In$_{3}$Se$_{2}$S [Cm], freestanding sheet, 2 ML by HSE06@PBE -> computed minimum vertical band gap 1.818 eV
chalcopyrite AgInSe2 [I-42d], Pb substituting for In, 1 in 8 by revPBE (remark: doubtful: the moment doesn't fit the electron count, so bands are partly filled on this k-mesh) -> computed gap between the highest occupied and lowest unoccupied levels 0.000 eV
Ti2Ag [I4/mmm] by MACE-MPA-0 (machine-learned potential) -> heat of formation -0.07 eV/atom [lab value: formation enthalpy -6.901 kJ/mol (powder, direct synthesis calorimetry)]
monoclinic HfO2 [P21/c], (001) surface, 10.4 Å film by DFT-PBE (remark: doubtful: the cells may differ in a second way, such as a distortion that only some of them made, so their differences needn't come from the stated change) -> computed E$_{g}$ 4.17 eV [lab value: bulk HfO2 (monoclinic, P21/c): band gap 5.7 eV]
CSi$_{7}$ [R3] by DFT-PBEsol -> a-axis lattice constant 8.759 Å, unit cell dimension c 5.636 Å
LaRu2As2 [I4/mmm], neutral Ru interstitial, 25-atom cell, from the pure elements by DFT-r2SCAN -> E$_{f}$ 1.92 eV
CuInGe$_{2}$O$_{6}$ [R3] by DFT-r2SCAN -> D$_{calc}$ 6.466 g/cm3, mean distance to the closest neighbouring atom 1.919 Å, a-axis lattice constant 5.046 Å, unit cell dimension c 14.66 Å, mean separation ⟨d⟩ between germanium and its 6 closest neighbors 1.912 Å
WMoS$_{3}$Se [P3m1] by PBE+D3(BJ) -> computed largest gap near E$_{F}$ 0.456 eV, computed gap between the highest occupied and lowest unoccupied levels 0.456 eV
cuprite copper(I) oxide(1 1 1) surface, 9.9 Å thick by DFT-PBE -> surface energy γ 0.74 J/m²
TiTaW$_{2}$ [P-3m1], Hf incorporated on the Ti sublattice ($\mathrm{Hf_{Ti}}$) (next to 6 Ta and 8 W), Hf doping level: 16.7% by MS2 -> average DOS within approximately ±0.4 eV of the Fermi level 0.986 states/eV per atom
WB4 [Immm], Si substituting for B, under +1.5% of biaxial strain in the (001) plane, 1 in 32 by DFT-PBEsol -> a-axis lattice constant 3.002 Å, unit cell dimension b 5.026 Å, unit cell dimension c 5.795 Å, average bond length at the dopant site (4 nearest neighbors) 2.073 Å, volume change per atom 0.722 %
GaNbS$_{2}$Se$_{2}$ [Pm], freestanding sheet, 2 ML by DFT-PBE (remark: doubtful) -> E$_{vac}$ − E$_{F}$ 5.38 eV
Hg5STe4 [Imm2], Bi substituting for Te (site 1 of 2), 12.5% Bi by DFT-PBEsol -> a-axis lattice constant 4.421 Å, unit cell dimension b 22.73 Å, unit cell dimension c 6.515 Å, average bond length at the dopant site (4 nearest neighbors) 2.822 Å, volume change per atom 0.419 %
γ-indium monoselenide [R3m], freestanding sheet, 1L by PBE0@PBE -> computed minimum vertical band gap 3.082 eV [lab value: bulk InSe (rhombohedral, R3m): smallest direct gap 1.35 eV]
CaPd$_{2}$As$_{2}$(1 0 0) surface [I4/mmm], 4.3 Å thick by DFT-r2SCAN -> E$_{vac}$ − E$_{F}$ 4.15 eV
Ru3RhCo2Al6 [P2/m], (100) surface, 12.4 Å film by DFT-r2SCAN (remark: doubtful: it includes the strain energy of another functional's geometry) -> surface energy γ 2.54 J/m²
Ru$_{3}$Pt(1 0 0) surface [Imm2], 4.1 Å thick by DFT-r2SCAN (remark: doubtful) -> average DOS within approximately ±0.2 eV of the Fermi level 1.356 states/eV per atom
monoclinic BiAlCo2 [P21], (001) surface, d_slab = 5.0 Å by DFT-PBE -> E$_{vac}$ − E$_{F}$ 4.05 eV
InAl2SbAs2 [Imm2] by DFT-HSE06 -> computed minimum vertical band gap 1.236 eV
Au$_{3}$Zn(1 1 1) surface [Pm-3m], 11.6 Å thick by DFT-PBE (remark: doubtful: the k-mesh, or the interpolation on it, may be too coarse) -> average DOS within approximately ±0.2 eV of the Fermi level 0.431 states/eV per atom
Sc$_{2}$InCu$_{3}$O$_{6}$ [C2/m] by DFT-HSE06 (remark: doubtful: it includes the strain energy of another functional's geometry) -> ScCuO$_{2}$–InCuO$_{2}$ mixing energy (R-3m endmembers as reference) 18.02 meV/atom
NbSi$_{2}$C$_{3}$(11-20) surface [P3m1], 4.7 Å thick by DFT-PBEsol -> average DOS within approximately ±0.2 eV of the Fermi level 0.236 states/eV per atom
L10 FeNi [P4/mmm] by PET-OMat-S (machine-learned potential) -> cell volume per atom 11.2 Å³ per atom [lab value: volume 11.49 Å³/atom (diffraction)]
SrCaPt$_{6}$O$_{8}$ [Pm-3] by MACE-MPA-0 (machine-learned potential) -> B$_{0}$ 182 GPa